Computed values

According to RPBE, hexagonal close-packed Mg (at 4 GPa) has a volume of 21.4 Å³ per atom. As measured, Mg (P63/mmc) at ambient pressure has a volume of 23.24 Å³/atom (diffraction).
According to PBEsol, pyrite-type OsSe$_2$ has a volume of 17.5 Å³ per atom. Experiment gives it a volume of 17.52 Å³/atom (diffraction).
According to PBE, AlB2-type YB$_2$ (P6/mmm) (-2.4% biaxial strain in the (0001) plane) has a volume of 11.6 Å³ per atom. Experimentally, unstrained YB2 (P6/mmm) has a volume of 11.98 Å³/atom (diffraction).
According to LDA, rock salt NaF (Fm-3m) (at 1.5 GPa) has a volume of 10.9 Å³ per atom. Measurements on NaF (Fm-3m) at ambient pressure find a volume of 12.44 Å³/atom (303 K, diffraction).
At the PET-OMAD-S (machine-learned potential) level, AlB2-type ScB2 (P6/mmm) shows a volume of 9.8 Å³ per atom. In experiments on it, the volume is 10.08 Å³/atom (diffraction).
According to PBEsol, B1 HfN has a volume of 11.4 Å³ per atom. Experimentally, it has a volume of 11.53 Å³/atom (diffraction).
According to PET-OMAD-S (machine-learned potential), Ca3Cd2Hg (P-3m1) has a volume of 26.4 Å³ per atom.
At the PBE level, antifluorite Li$_2$Te (at 4.5 GPa) shows a volume of 20.2 Å³ per atom. In the lab, Li2Te (Fm-3m) at ambient pressure shows a volume of 22.93 Å³/atom (diffraction).
According to PBE, hcp Cd (-1.5% biaxial strain in the (10-10) plane) has a volume of 21.5 Å³ per atom. As measured, unstrained Cd (P63/mmc) has a volume of 21.59 Å³/atom (diffraction).
According to GFN1-xTB (tight binding), hexagonal close-packed Sn has a volume of 20.1 Å³ per atom. In the lab, Sn (I41/amd) shows a volume of 27.06 Å³/atom (298 K, diffraction).
According to r²SCAN, cristobalite-type BAsO4 (I-4) (at 9 GPa) has a volume of 10.1 Å³ per atom. As measured, BAsO4 (I-4) at ambient pressure has a volume of 11.26 Å³/atom (diffraction).
According to PBE, cubic BAs (F-43m) (+1.5% biaxial strain in the (001) plane) has a volume of 14.3 Å³ per atom. When unstrained BAs (F-43m) is measured, the volume is 13.63 Å³/atom (diffraction).
At the PBEsol level, wurtzite CdSe shows a volume of 28.3 Å³ per atom. In the lab, CdSe (P63mc) shows a volume of 28.05 Å³/atom (diffraction).
According to PBEsol, AgCu$_2$Al (P-6m2) has a volume of 15.7 Å³ per atom.
At the PET-OMAD-S (machine-learned potential) level, B2 PdCu (Pm-3m) (+1.5% biaxial strain in the (110) plane) shows a volume of 13.2 Å³ per atom. As measured, unstrained PdCu (Pm-3m) has a volume of 13.34 Å³/atom (diffraction).
At the PBEsol level, antiperovskite Ti$_3$InC (Pm-3m) shows a volume of 14.8 Å³ per atom.